* LiAgPb2I6 in #146: DFT (PBEsol) bulk modulus 22 GPa
* Ba3Sr3P3ICl2 in #8: HSE06 hybrid DFT lattice constant a 7.924 Å, lattice constant b 13.72 Å, lattice constant c 8.096 Å, density 3.852 g/cm³, mean distance to the nearest neighbour 3.114 Å, β of the conventional cell 109.0 °
* Mg2Cd2TeS3 in Pm: HSE06 hybrid DFT (remark: doubtful: it includes the strain energy of another functional's geometry) formation energy -1.0 eV per atom
* Ni2Si in #189: SevenNet-0 (machine-learned potential) (remark: doubtful: it relaxed to a cell whose proportions differ from the given one's by over 8%) volume 11 Å³ per atom [experimental value: Ni2Si (P63/mmc): volume = 10.22 Å³/atom (diffraction)]
* Cs2LiSb in #216: DFT (PBEsol) density 4.496 g/cm³, mean distance to the nearest neighbour 3.617 Å, lattice constant a 8.353 Å, mean distance from the Cs site to its 8 nearest neighbours 3.617 Å
* TiWS2Te2 in P-6m2, -1% uniaxial strain along [11-20]: r2SCAN meta-GGA largest spin moment on one atom 0.103 μB
* TiAs in #187, -1% biaxial strain in the (0001) plane: LDA+SOC density of states within about 0.2 eV of the Fermi level 1.215 states/eV per atom, largest spin moment on one atom 0.382 μB, largest orbital moment on one atom, in size 0.012 μB
* PtNi2Si in #140: DFT (PBEsol) formation energy -0.6 eV per atom
* gamma-TiAl in P4/mmm, +2.4% shear strain between [001] and [110]: DFT (PBEsol) (remark: without LO-TO splitting) highest zone-center phonon frequency 316 cm⁻¹
* BaMgAu2Zn2 in #164: DFT (PBEsol) bulk modulus 63 GPa
* MgCdZn2Se4 in #111: r²SCAN+D4 hole mass (harmonic mean over directions) 0.345 m_e
* CsRb2At3 in #164, +1% biaxial strain in the (0001) plane, other dimensions held: DFT-LDA calculated band gap 2.9 eV
* Na3TeF in #221, +3.6% uniaxial strain along [111]: DFT (PBEsol) energy relative to the unstrained cell 4.034 meV/atom, uniaxial stress, positive in tension 1.741 GPa
* Li2MgBrCl3 in #38: BLYP (remark: doubtful: it includes the strain energy of another functional's geometry) energy of mixing from Li2MgBr4 and Li2MgCl4 in the Cmmm structure 6.607 meV/atom
* Ru5PtAl6 in #12: DFT (PBEsol) (remark: doubtful: it relaxed to a cell whose proportions differ from the given one's by over 8%) volume 13 Å³ per atom
* Zn2Cd4SeTe5 in #156, +1.5% biaxial strain in the (0001) plane: r2SCAN meta-GGA volume 32 Å³ per atom
* Cs4Ag2PAs in Amm2: r2SCAN meta-GGA formation energy -0.5 eV per atom
* ordered HgS0.5Se0.5 in #115: HSE12 calculated band gap 0.3 eV
* CrNbHfN3 in #44: WC net magnetic moment 0.4 μB per atom
* BaB2C2 in I4/mcm: r2SCAN meta-GGA (remark: without LO-TO splitting) highest zone-center phonon frequency 1224 cm⁻¹
* ScAuGe in #216: DFT (PBEsol) volume 20 Å³ per atom [experimental value: ScAuGe (P63mc): volume = 18.34 Å³/atom (diffraction)]
* B6N5Sb in #25: r2SCAN meta-GGA density of states within about 0.4 eV of the Fermi level 0.103 states/eV per atom
* TaNbGe in #69: DFT (PBEsol) formation energy -0.4 eV per atom
* TaAu2 in #139: PET-OMAD-S (machine-learned potential) (remark: doubtful: the cell is unstable against strain in DFT) elastic constant C11 197.1 GPa, elastic constant C12 252.4 GPa, elastic constant C13 174.2 GPa, elastic constant C33 289.1 GPa, elastic constant C44 98.34 GPa
* Co2AgAl3 in P4/mmm: r2SCAN meta-GGA resistivity from phonons at 300 K (in the basal plane) 15.89 μΩ cm, resistivity from phonons at 300 K (along c) 10.64 μΩ cm, electron-phonon coupling constant λ 0.219, electrons' mean free path at 300 K 15.36 nm
* MgCd4S2Te3 in R3m: r2SCAN meta-GGA formation energy -0.7 eV per atom
* Nb8Ag in #139, +1% biaxial strain in the (001) plane: DFT (PBEsol) (remark: without LO-TO splitting) highest zone-center phonon frequency 222 cm⁻¹
* MnIn12 in Im-3: r2SCAN meta-GGA bulk modulus 43 GPa
* ordered CaS0.5Se0.5 in #166: DFT-LDA calculated smallest direct gap 2.828 eV
* Rb2Li2HfSe4 in #21: DFT (PBEsol) static dielectric constant 9
* LaPtI in P-3m1: rev-vdW-DF2 lowest optical phonon at the zone centre (negative if imaginary) 44.48 cm⁻¹
* ScIn2AlN4 in #65: DFT (PBEsol) calculated smallest direct gap 1.067 eV